At the r²SCAN level, orthorhombic CaNiY [Cmcm] shows a calculated bandgap energy of 0.0 eV. At the r²SCAN level, L10 AgAu shows a calculated bandgap energy of 0.0 eV. At the PBEsol level, tetragonal bismuth copper oxytelluride [P4/nmm] shows a calculated bandgap energy of 0.0 eV. When it is measured, the band gap is 0.4 eV (optical measurement). According to evGW0, Ba2MgAsP [Cmc21] has a calculated bandgap energy of 1.8 eV. According to r²SCAN, TcSi [P213] has a calculated bandgap energy of 0.0 eV. At the HSE06 level, SnGe7Te8 [R3m] shows a calculated bandgap energy of 0.6 eV. At the HSE06 level, orthorhombic Al$_2$InP$_3$ [Imm2] shows a calculated bandgap energy of 2.2 eV. At the HSE06 level, ZrGeO4 [I41/a] shows a calculated bandgap energy of 5.8 eV. At the r²SCAN level, monoclinic ordered CdGeAs$_{0.5}$P$_{1.5}$ [C2] shows a calculated bandgap energy of 0.9 eV. According to r2SCAN+rVV10, SrAs2O6 [P-31m] has a calculated bandgap energy of 4.4 eV. At the an optimally tuned hybrid with spin-orbit coupling level, orthorhombic lead aluminate [Ama2] shows a calculated bandgap energy of 6.1 eV. According to HSE06, triclinic GeLiTe$_2$ [P$\bar{1}$] has a calculated bandgap energy of 1.1 eV. At the r2SCAN+rVV10 level, orthorhombic LiN$_3$Si$_2$ [Cmc2$_1$] shows a calculated bandgap energy of 5.7 eV. Experiment gives it an optical gap of 6.4 eV (the energy of exciton creation, at an unstated temperature, by diffuse reflectance). At the an optimally tuned hybrid with spin-orbit coupling level, pyrochlore calcium pyroniobate shows a calculated bandgap energy of 3.7 eV. In the lab, Ca2Nb2O7 (phase not stated) shows a band gap of 4.3 eV (powder). At the HSE06 level, MgZnS2 [P-4m2] shows a calculated bandgap energy of 3.8 eV. At the HSE06 level, Sb10Se3 [R-3m] shows a calculated bandgap energy of 0.0 eV. According to r2SCAN+rVV10, monoclinic lead fluoride sulfate [C2/c] has a calculated bandgap energy of 4.2 eV. At the HSE06 level, orthorhombic AlLa$_3$O$_6$ [Cmc2$_1$] shows a calculated bandgap energy of 5.8 eV. According to r²SCAN, rhombohedral CHf$_8$N$_4$ [R$\bar{3}$m] has a calculated bandgap energy of 0.0 eV. According to r²SCAN, Ca3AsBr3 [#221] has a calculated bandgap energy of 2.0 eV. According to HSE06, orthorhombic Bi$_2$S$_2$Se [Pnma] has a calculated bandgap energy of 1.8 eV. According to r²SCAN, orthorhombic B$_4$Ti$_3$Zn [Pmmm] has a calculated bandgap energy of 0.0 eV. At the HSE06 level, cubic BiLa$_3$O$_6$ [Ia$\bar{3}$] shows a calculated bandgap energy of 3.5 eV. At the r²SCAN level, tetragonal Nb$_3$Te$_2$ [I4/mmm] shows a calculated bandgap energy of 0.0 eV.